Calculated properties

HSE06 predicts that skutterudite cobalt triarsenide has a calculated direct band gap of 0.66 eV. In the lab, it shows a band gap of 0.18 eV (polycrystal, approximate, thermal activation, hot-pressed, Hall coefficient vs temperature).

HSE06 predicts that CdAlBiTe in #31 has a calculated direct band gap of 0.71 eV and a calculated band gap with SOC of 0.25 eV.

HSE06 predicts that kagome-staircase nickel orthovanadate has a calculated direct band gap of 3.88 eV. In the lab, Ni3V2O8 (Cmce) shows a band gap of 2.29 eV (Kagome staircase, single crystal, 300 K, optical absorption).

HSE06 predicts that MgCl2·2H2O in C2/m has a calculated direct band gap of 6.96 eV.

r2SCANh gives cubic antiperovskite Mg3SbN a calculated direct band gap of 1.77 eV, a calculated band gap with SOC of 1.53 eV, a mass density of 4.25 g/cm3 and an energy relative to competing phases of -39 meV per atom. Measurements on Mg3SbN (Pm-3m) find a smallest direct gap of 1.3 eV (film, 295 K, optical absorption onset).

HSE06 predicts that SrZn2As2 in P-3m1 has a calculated direct band gap of 1.14 eV and a calculated band gap with SOC of 1.03 eV.

HSE06 gives Pb3Te2Br2 in #12 a calculated direct band gap of 1.64 eV.

HSE06 predicts that PrAsO3 in #14 (remark: 4f levels left out) has a calculated direct band gap of 4.57 eV.

HSE06 predicts that NaInSi2O6 in C2/c has a calculated direct band gap of 5.74 eV and a calculated band gap with SOC of 5.60 eV.

HSEsol gives orthorhombic lanthanum gallium oxide in #62 a calculated direct band gap of 5.75 eV, a mass density of 7.42 g/cm3 and an energy relative to competing phases of -21 meV per atom. As measured, it has a band gap of 4.4 eV (orthorhombic perovskite) and a density of 7.208 g/cm³ (perovskite, from unit-cell volume).

HSE06 gives Ca5Ga6O14 in #36 a calculated direct band gap of 4.91 eV and a calculated band gap with SOC of 4.91 eV.

HSE06 predicts that aluminium niobate in #6 has a calculated direct band gap of 3.16 eV and a mass density of 4.31 g/cm3.

HSE06 predicts that gadolinium dioxycarbonate in #63 has a calculated direct band gap of 5.84 eV and a calculated band gap with SOC of 5.81 eV.

HSE06 predicts that copper zinc silicon selenide in #121 has a calculated direct band gap of 1.61 eV and a calculated band gap with SOC of 1.54 eV. In experiments on Cu2ZnSiSe4 (wurtz-stannite, Pmn21), the smallest direct gap is 2.35 eV (300 K) and the band gap is 2.2 eV (indirect, E parallel to c, extrapolated to 0 K).

HSE06 predicts that Co7Ge8WTe8 in P1 has a calculated direct band gap of 0.15 eV.

HSE06 predicts that Ag2MgGeO4 in #82 has a calculated direct band gap of 2.18 eV and a calculated band gap with SOC of 1.92 eV.

HSE06 predicts that BWO in #41 has a calculated direct band gap of 3.09 eV.

HSE06 gives ordered HgSe0.25S0.75 in #152 a calculated direct band gap of 2.35 eV.

r2SCANh predicts that Sn2NbAsP6O24 in #146 has a calculated direct band gap of 4.54 eV, a calculated band gap with SOC of 4.47 eV, a mass density of 3.67 g/cm3 and an energy relative to competing phases of 15 meV per atom.

HSE06 gives calcium pyroniobate in #227 a calculated direct band gap of 2.93 eV.

HSE06 predicts that Ag2HgSiS4 in #121 has a calculated direct band gap of 1.70 eV and a calculated band gap with SOC of 1.53 eV.

HSE06 predicts that alpha-bismuth(I) bromide has a calculated direct band gap of 1.01 eV and a calculated band gap with SOC of 0.00 eV. Experimentally, it has a band gap of 0.26 eV (4.2 K, scanning tunnelling spectroscopy away from step edges) and a band gap of 0.22 eV (infrared absorption at room temperature).

HSE06 gives KCuTiTe3 in P21/m a calculated direct band gap of 0.31 eV.

HSE06 predicts that Cd5OS4 in #82 has a calculated direct band gap of 1.74 eV and a calculated band gap with SOC of 1.73 eV.

HSE06 predicts that Y2MoO3(SeO3)3 in #2 has a calculated direct band gap of 4.24 eV and a calculated band gap with SOC of 4.17 eV.

HSE06 predicts that Na3AlP2 in #72 has a calculated direct band gap of 2.43 eV.

r2SCANh predicts that InSbSe in Pbam has a calculated direct band gap of 1.55 eV, a mass density of 5.50 g/cm3 and an energy relative to competing phases of -19 meV per atom.

HSE06+D3 predicts that L-antimony(III) oxide fluoride in #62 has a calculated direct band gap of 4.54 eV, a calculated band gap with SOC of 4.20 eV, a mass density of 5.41 g/cm3 and an energy relative to competing phases of -9 meV per atom.

HSE06 predicts that lutetium orthotantalate in #13 has a calculated direct band gap of 6.16 eV, a mass density of 9.39 g/cm3 and an energy relative to competing phases of -60 meV per atom. When LuTaO4 (phase not stated) is measured, the density is 9.75 g/cm³.

r2SCAN+rVV10 gives Li2BaAs in #59 a calculated direct band gap of 0.28 eV.

HSE06 gives CuIn3Sb2Te2 in #115 a calculated direct band gap of 0.54 eV and a calculated band gap with SOC of 0.30 eV.

HSE06 gives LaYO2(O2) in #8 a calculated direct band gap of 5.59 eV.